Calculations on tetragonal ordered Ba0.5Ca0.5TaO3 (No. 123) (at 10 GPa) with DFT-r2SCAN yield a unit cell dimension a of 3.988 Å, a length of lattice vector c of 7.962 Å, a calculated density of 8.332 g/cm³, an average distance from each atom to its closest neighbor of 2.143 Å and a ⟨d⟩ from the Ta site to its 6 NNs of 1.993 Å.

With DFT-PBE, we obtain for monoclinic Zr2TiPdSi4 (No. 6) (-1.2% biaxial strain in the (001) plane) a unit cell dimension a of 5.019 Å, a cell parameter along the b axis of 3.682 Å, a length of lattice vector c of 7.209 Å, a calculated density of 5.598 g/cm³, an average distance from each atom to its closest neighbor of 2.507 Å and a shortest center-to-vertex distance in the Zr coordination polyhedron of 2.647 Å.

With DFT-PBEsol, we obtain for orthorhombic SnHfS3 (No. 62) (-3% uniaxial strain along [010]) a unit cell dimension a of 9.248 Å, a cell parameter along the b axis of 3.557 Å, a length of lattice vector c of 13.73 Å, a calculated density of 5.786 g/cm³, an average distance from each atom to its closest neighbor of 2.532 Å and a shortest center-to-vertex distance in the Hf coordination polyhedron of 2.507 Å. Experimentally, SnHfS3 (Pnma) has a = 9.139, b = 3.694, c = 13.875 Å (diffraction, on the paper's own axes). Experimentally, unstrained SnHfS3 (orthorhombic, Pnma) has a density of 5.578 g/cm³ (calculated from X-ray cell).

Calculations on monoclinic WCr3O8 (No. 6) with DFT-PBE yield a unit cell dimension a of 4.823 Å, a cell parameter along the b axis of 2.941 Å, a length of lattice vector c of 9.539 Å, a calculated density of 5.741 g/cm³, an average distance from each atom to its closest neighbor of 1.904 Å and a lattice angle β of the conventional cell of 90.87 degrees.